Calculated properties

Sr₂CuZnO₄ in P4/mmm / vdW-DF-cx / density of states within about 0.2 eV of the Fermi energy: 0.086 states/eV per atom
BaCaMg in I4mm / hybrid DFT (HSE06) / lowest ω_opt(Γ) (< 0 if imaginary): 87.24 1/cm
In₇P₄Sb₃ in R3m / DFT (r2SCAN) / lowest ω_opt(Γ) (< 0 if imaginary): 23.44 1/cm
ordered MnAs₁.₅P₂.₅ in P1 / hybrid DFT (HSE06) / calculated VBM–CBM gap: 1.2 eV
SrGa₄S₇ in C2/c / DFT (PBEsol) / volume: 24 Å³ per atom
β-Y₂Si₂O₇ / hybrid DFT (HSE06) / calculated VBM–CBM gap: 6.6 eV
TaPtSe3Te in Cm, -1.2% biaxial strain in the (100) plane / HSE06+D3(BJ) / volume: 21 Å³ per atom
Zr₃CuAu₂Ga₃Sn₃ in P1̄, (010) biaxial strain, ε = -1% / DFT (PBEsol) / volume: 18 Å³ per atom
TlBiS₂ in R3̄m / DFT (PBEsol) / volume: 26 Å³ per atom [measured: volume = 26.59 Å³/atom (295 K, diffraction)]
CdZn3Se2STe in Cm / DFT (r2SCAN) (remark: without LO-TO splitting) / maximum zone-center phonon frequency (no LO-TO splitting): 269 1/cm
CaAgI₅Br in P1 / HSE12s / calculated VBM–CBM gap: 0.0 eV
Cs₂AuCdI in P4/nmm, pressure: 6 GPa / hybrid DFT (HSE06) (remark: doubtful) / density of states within about 0.2 eV of the Fermi energy: 0.140 states/eV per atom
NiAuTe in F4̄3m / PET-OMat-S (machine-learned potential) / volume: 19 Å³ per atom
LaHI₂ in P6₃/mmc / rVV10 / elastic constant C13: 11.06 GPa / elastic constant C33: 34.94 GPa / elastic constant C44: 9.22 GPa / ν_VRH: 0.252
SnGeSe4 in C2/m, -1.5% biaxial strain in the (100) plane / PET-OMAD-S+D3(BJ) (machine-learned potential) (remark: without LO-TO splitting) / maximum zone-center phonon frequency (no LO-TO splitting): 259 1/cm
Pd3Ni3CuAu2In3 in P-1 / DFT (r2SCAN) / volume: 15 Å³ per atom
WCo₅ in P6̄2m / PBEsol+DMFT / maximum dynamically screened moment of a d shell in the paramagnetic state: 0.358 μB / largest unscreened (instantaneous) d-shell local moment: 1.502 μB / quasiparticle mass enhancement factor m*/mb: 1.613
Zn2SSe in R3m / hybrid DFT (HSE06) / calculated VBM–CBM gap: 2.6 eV
Rb₂InBiBr₆ in R3 / DFT (PBEsol) (remark: doubtful) / static relative permittivity: 16
ordered Si₂.₅Ge₁.₅C in R3m, pressure: 4 GPa / DFT (LDA) / calculated VBM–CBM gap: 0.0 eV
white tin (Sn), (100) biaxial strain, ε = +1.2% / DFT (r2SCAN) / cell parameter along the c axis: 3.233 Å / D_calc: 7.081 g cm⁻³ / mean distance to the closest neighbouring atom: 3.047 Å / minimum first-shell coordination distance d_min of Sn: 3.047 Å / maximum distance from Sn to its first-shell neighbors: 3.233 Å / ε⊥ (normal to the (100) plane): -1.390 % [measured: unstrained Sn (white tin, tetragonal, I41/amd): a = 5.831, c = 3.182 Å; unstrained Sn (β (white, tetragonal), I41/amd): density = 7.298 g/cm³]
KLi₂Sb in R3̄m / DFT (PBEsol) (remark: without LO-TO splitting) / maximum zone-center phonon frequency (no LO-TO splitting): 385 1/cm
AuSnSb in P3m1, pressure: 6 GPa / vdW-DF-cx / lowest ω_opt(Γ) (< 0 if imaginary): 117.7 1/cm
TaAgZn₂ in P4mm / hybrid DFT (HSE06) (remark: without LO-TO splitting) / maximum zone-center phonon frequency (no LO-TO splitting): 199 1/cm
pyrite-type SiO₂ / r²SCAN+D4 / lowest ω_opt(Γ) (< 0 if imaginary): 347.0 1/cm / relative permittivity εr (electronic contribution, averaged over directions): 3.724 / zero-frequency electronic refractive index (directional average): 1.930 / birefringence n∥ − n⊥ relative to the optic axis: 0.000 [measured: SiO2 (amorphous): electronic permittivity = 2.13, refractive index = 1.46 (infrared); SiO2 (phase not stated): size of the birefringence = 0.009]
TaAu₃ in P4/mmm / hybrid DFT (HSE06) / volume: 17 Å³ per atom
KScO₂ in P6₃/mmc / r²SCAN+D3(BJ)-ATM / lowest ω_opt(Γ) (< 0 if imaginary): 78.79 1/cm / relative permittivity εr (electronic contribution, averaged over directions): 3.615 / zero-frequency electronic refractive index (directional average): 1.901 / birefringence n∥ − n⊥ relative to the optic axis: -0.162
Nb₃Ta₄Mo in P4/mmm / MGGAC / density of states within about 0.2 eV of the Fermi energy: 1.217 states/eV per atom
SrCaLi2P2 in P-3m1 / PET-MAD-S 1.6 (machine-learned potential) (remark: without LO-TO splitting) / maximum zone-center phonon frequency (no LO-TO splitting): 436 1/cm
MgNiO2 in Pmmm / AM05 / me*: 1.04 mₑ
Na₂LiAsSe₄ in I4̄ / hybrid DFT (HSE06) / calculated VBM–CBM gap: 1.9 eV
ordered Ba₀.₂₅Sr₀.₇₅S in P4/mmm, pressure: 2 GPa / hybrid DFT (HSE06) / calculated lowest direct band-gap energy E_dir: 3.207 eV